Q: What does SevenNet-0 (machine-learned potential) give for InAl5P2As4 in P3m1 (-0.5% biaxial strain in the (0001) plane)?
A: The mean atomic volume is 23.3 Å3/atom.

Task: estimate the HSE06 result for Cd$_3$PbSeTe$_3$ in Pmm2 (-0.5% biaxial strain in the (001) plane).
Answer: mean atomic volume 36.4 Å3/atom

Task: estimate the r2SCAN result for CaP$_2$SnSr in Cmc2$_1$.
Answer: mean atomic volume 27.0 Å3/atom

Task: estimate the PBEsol result for Cd$_3$S$_2$Te in Cm.
Answer: mean atomic volume 27.7 Å3/atom

Task: estimate the HSE06 result for NaCl-type lanthanum nitride (at 9 GPa) (remark: doubtful: the result may have an error that comes from the set-up or the analysis).
Answer: mean atomic volume 17.6 Å3/atom
In experiments on LaN (Fm-3m) at ambient pressure, the volume is 18.50 Å³/atom (diffraction).

Task: estimate the PET-MAD-S 1.6 (machine-learned potential) result for In3Ga3PSb5 in Pm (+1.6% uniaxial strain along [001]).
Answer: mean atomic volume 30.6 Å3/atom

Q: What does r2SCAN give for AgCuO in P2$_1$/m?
A: The mean atomic volume is 15.2 Å3/atom.

Q: What does r2SCAN give for Ba$_9$C$_9$SeTe$_2$ in P$\bar{6}$2m?
A: The mean atomic volume is 28.1 Å3/atom.

Task: estimate the r2SCAN result for Bi$_2$S$_4$Sb in Imma (+1% uniaxial strain along [100]).
Answer: mean atomic volume 26.6 Å3/atom

Q: What does PET-OMAD-S (machine-learned potential) give for ordered Ba$_{0.5}$Ca$_{0.5}$ZnBi$_2$ in Imma?
A: The mean atomic volume is 28.6 Å3/atom.

Q: What does PET-OMat-S (machine-learned potential) give for Al4GaNP4 in Imm2 (-2% uniaxial strain along [001])?
A: The mean atomic volume is 18.5 Å3/atom.

Task: estimate the r²SCAN+D3(BJ) result for ordered GaSe$_{0.75}$S$_{0.25}$ in P6$_3$mc.
Answer: mean atomic volume 23.7 Å3/atom